First-principles data

crystal, symmetry, system, lab value, functional, remark, result
MgHg2Te3, #164, -, -, GGA-PBEsol, -, E_f -0.27 eV/atom
Ti3Sb4, #139, -, -, r2SCAN meta-GGA, -, ρ 7.061 g/cc; mean distance to the closest neighbouring atom 2.851 angstrom; cell length a 3.676 angstrom; unit-cell parameter c 21.95 angstrom; mean distance between the Ti site and its first-shell neighbors 3.100 angstrom
MnTeS2, #166, -, -, HSE06 hybrid DFT, -, theoretical electronic band gap 0.00 eV
ZrPt2S6, #12, -, -, TASK, -, CBM effective mass 1.31 m_e
CuAuSn, #166, keeping the CuInSn lattice, -, GGA-PBEsol, -, mean distance to the closest neighbouring atom 2.662 angstrom; average distance from the Au site to its 10 nearest neighbors 2.931 angstrom
PbSnMgSe3, #107, -, -, HSEsol, -, atomic volume 25.5 A^3/atom
TlInTe, C2/m, -, -, r2SCAN meta-GGA, -, average distance from the Te site to its 6 nearest neighbors 3.226 angstrom
Co5Al7, #38, strained +4.5% in shear between [100] and [010], -, GGA-PBEsol, -, net magnetic moment μ 0.06 μ_B/atom
ZnRhSi2, #129, -, -, PET-OMAD-S (machine-learned potential), -, bulk modulus 140 GPa
Ti4CN, #65, keeping the Hf4CN lattice, -, optB88-vdW, -, density of states within about 0.2 eV of the Fermi energy 0.768 states/eV per atom
IrRu7, #225, -, -, GGA-PBEsol, -, E_f 0.07 eV/atom
Y2S3, #70, +1% equibiaxial strain in (001), "unstrained Y2S3 (P21/m): volume = 23.57 Å³/atom (293 K, diffraction)", r2SCAN meta-GGA, -, atomic volume 26.4 A^3/atom
Rb2BaSiSe4, #121, -, -, SG4, -, atomic volume 35.8 A^3/atom
Nb3Ta5, P4/mmm, on the lattice of V3Ta5, -, GGA-PBEsol, -, theoretical electronic band gap 0.00 eV
La3Ni2Ge2, #71, -, -, GGA-PBEsol, without LO-TO splitting, highest phonon wavenumber at q = 0 (without LO–TO splitting) 225 cm^-1
Rh5Fe, #123, -, -, HSE06 hybrid DFT, doubtful: it includes the strain energy of another functional's geometry, E_f -0.10 eV/atom
SnO2, #14, -, -, HSE06 hybrid DFT, doubtful, reciprocal of the direction-averaged inverse hole effective mass 2.673 m_e
GaAl4As4Sb, #44, -1.5% equibiaxial strain in (001), -, MACE-MPA-0 (machine-learned potential), -, strain-induced change in total energy 2.992 meV atom⁻¹; mean in-plane normal stress in the tension-positive convention -1.354 GPa
Cd4SnO5, I4, -, -, GGA-PBEsol, doubtful, reciprocal of the direction-averaged inverse hole effective mass 1.151 m_e
TlSrF3, Pm-3m, on the lattice of TlYbF3, -, HSE06+BSE, -, median photon energy hν for optical transitions 7.039 eV
TiVRh, #13, "biaxially strained by +3% in the (001) plane, cell otherwise fixed", -, HSE06 hybrid DFT, -, density of states within about 0.4 eV of the Fermi energy 0.635 states/eV per atom; strain-induced change in total energy 32.38 meV atom⁻¹; mean in-plane normal stress in the tension-positive convention 11.29 GPa
Ba2Ag4Sn3Pb, #115, -, -, PET-OMAD-S (machine-learned potential), -, atomic volume 26.3 A^3/atom
TiAlCo2, #123, -, -, r2SCAN meta-GGA, -, longitudinal sound speed in the polycrystalline material 7.054 km s⁻¹; transverse sound velocity vt of the polycrystalline aggregate 4.102 km s⁻¹; elastic Debye temperature θD 587.6 K
yttrium gallium garnet (Y3Ga5O12), -, -, "Poisson's ratio = 0.28 (garnet, single crystal, average from measured elastic constants, Brillouin scattering), Debye temperature = 584.5 K (garnet)", r2SCAN meta-GGA, -, Poisson's ratio from the Hill-averaged bulk and shear moduli 0.281; longitudinal sound speed in the polycrystalline material 7.146 km s⁻¹; transverse sound velocity vt of the polycrystalline aggregate 3.943 km s⁻¹; elastic Debye temperature θD 578.2 K
IrNi5, #12, -, -, GGA-PBEsol, -, cell length a 7.933 angstrom; lattice constant b 3.538 angstrom; unit-cell parameter c 5.011 angstrom; ρ 12.12 g/cc; mean distance to the closest neighbouring atom 2.477 angstrom; angle between the a and c axes of the conventional cell 108.8 degrees
Ag2HfSe3, C2/m, at 3 GPa, -, PET-OMat-S (machine-learned potential), -, atomic volume 22.6 A^3/atom
Zr3SSe3Te2, P3m1, +1.2% biaxial strain in the (0001) plane, -, r2SCAN+D3(BJ), -, density of states within about 0.2 eV of the Fermi energy 0.148 states/eV per atom; strain-induced change in total energy 2.688 meV atom⁻¹; mean in-plane normal stress in the tension-positive convention 1.286 GPa
Al4BP5, #119, -, -, AM05, -, atomic volume 18.8 A^3/atom
PtPd3Fe4, #139, -, -, EAM (force field), -, VRH shear modulus G 56.42 GPa; E_VRH 153.2 GPa; C11 232.3 GPa; C12 154.9 GPa; C13 161.4 GPa; C33 197.6 GPa
Co4Fe3Pd, #187, -, -, OFR2, -, atomic volume 11.4 A^3/atom
CoNi2Zn, P4/mmm, -, -, PBEsol+SOC, -, density of states within about 0.2 eV of the Fermi energy 1.352 states/eV per atom; largest on-site spin moment 1.497 μB; maximum absolute local orbital moment 0.110 μB
SnSiO4, Pmmm, -, -, GGA-PBEsol, -, E_f -2.06 eV/atom